Simulation summary

When NaLi3Be2S4 (Cm) is calculated with HSE06 hybrid DFT, the unit-cell parameter a is 11.71 Å, the unit-cell parameter b is 5.330 Å, the cell parameter along the c axis is 5.764 Å, the density ρ is 2.014 g/cm3, the avg. NN distance r_NN is 2.280 Å and the conventional-cell β is 119.4 °.

We ran r2SCAN meta-GGA on Mg3 O4 Zn1 (Pmmm) (under uniaxial strain of -2% in the [010] direction) and found that its unit-cell parameter a is 3.002 Å, its unit-cell parameter b is 4.129 Å, its cell parameter along the c axis is 5.998 Å, its density ρ is 4.518 g/cm3, its avg. NN distance r_NN is 2.065 Å and its minimum distance from Mg to its nearest neighbors is 2.065 Å.

We ran r2SCAN meta-GGA on Na2NiZnO4 (P2/m) and found that its unit-cell parameter a is 5.253 Å, its unit-cell parameter b is 2.933 Å, its cell parameter along the c axis is 5.511 Å, its density ρ is 4.837 g/cm3, its avg. NN distance r_NN is 2.036 Å and its conventional-cell β is 108.9 °.

We ran r2SCAN meta-GGA on hexagonal LiO (P6₃/mmc) and found that its unit-cell parameter a is 3.105 Å, its cell parameter along the c axis is 7.580 Å, its density ρ is 2.408 g/cm3, its avg. NN distance r_NN is 1.786 Å, its minimum distance from O to its nearest neighbors is 1.537 Å and its distance from O to its farthest first-shell neighbor is 1.537 Å. As measured, it has a = 3.142, c = 7.65 Å (experimental geometry quoted from Föppl) and a density of 2.31 g/cm³.

We ran r2SCAN meta-GGA on AlB2-type TiB₂ and found that its unit-cell parameter a is 3.025 Å, its cell parameter along the c axis is 3.222 Å, its density ρ is 4.519 g/cm3, its avg. NN distance r_NN is 1.956 Å, its minimum distance from Ti to its nearest neighbors is 2.376 Å and its distance from Ti to its farthest first-shell neighbor is 2.376 Å. As measured, it has a = 3.03, c = 3.229 Å (hexagonal) and a density of 4520 kg/m³ (hexagonal).

We ran r2SCAN meta-GGA on BiTeF (P63mc) and found that its unit-cell parameter a is 4.174 Å, its cell parameter along the c axis is 11.10 Å, its density ρ is 7.053 g/cm3 and its avg. NN distance r_NN is 2.699 Å.

When Mo2 S1 Se2 Te1 (R3m) (+1.2% (0001) biaxial strain) is calculated with r2SCAN+D3(BJ), the unit-cell parameter a is 3.365 Å, the cell parameter along the c axis is 38.85 Å, the density ρ is 6.664 g/cm3, the avg. NN distance r_NN is 2.531 Å, the minimum distance from S to its nearest neighbors is 2.441 Å and the distance from S to its farthest first-shell neighbor is 2.441 Å.

When Li3 Na3 Po2 Te1 (Imm2) (under uniaxial strain of +1.5% in the [001] direction) is calculated with r2SCAN meta-GGA, the unit-cell parameter a is 4.982 Å, the unit-cell parameter b is 14.93 Å, the cell parameter along the c axis is 7.177 Å, the density ρ is 3.951 g/cm3, the avg. NN distance r_NN is 3.041 Å and the minimum distance from Na to its nearest neighbors is 3.033 Å.

When Ge1 N8 Si3 Zn4 (P1) (pressure: 6 GPa) is calculated with r2SCAN meta-GGA, the unit-cell parameter a is 5.018 Å, the unit-cell parameter b is 5.237 Å, the cell parameter along the c axis is 6.239 Å, the density ρ is 5.372 g/cm3, the avg. NN distance r_NN is 1.806 Å and the minimum distance from Si to its nearest neighbors is 1.727 Å.

When Pd3 V1 (R3̄m) is calculated with r2SCAN meta-GGA, the unit-cell parameter a is 5.485 Å, the cell parameter along the c axis is 6.720 Å, the density ρ is 10.54 g/cm3, the avg. NN distance r_NN is 2.742 Å and the average distance between V and its 12 nearest neighbours is 2.743 Å.

We ran r2SCAN meta-GGA on Rh1 V1 (Cmmm) (under uniaxial strain of +1.6% in the [001] direction) and found that its unit-cell parameter a is 5.712 Å, its unit-cell parameter b is 6.666 Å, its cell parameter along the c axis is 2.832 Å, its density ρ is 9.476 g/cm3, its avg. NN distance r_NN is 2.477 Å and its minimum distance from V to its nearest neighbors is 2.323 Å.

We ran r2SCAN meta-GGA on Ga1 In1 P2 (Cmmm) and found that its unit-cell parameter a is 9.597 Å, its unit-cell parameter b is 10.06 Å, its cell parameter along the c axis is 4.007 Å, its density ρ is 4.234 g/cm3, its avg. NN distance r_NN is 2.414 Å and its minimum distance from In to its nearest neighbors is 2.509 Å.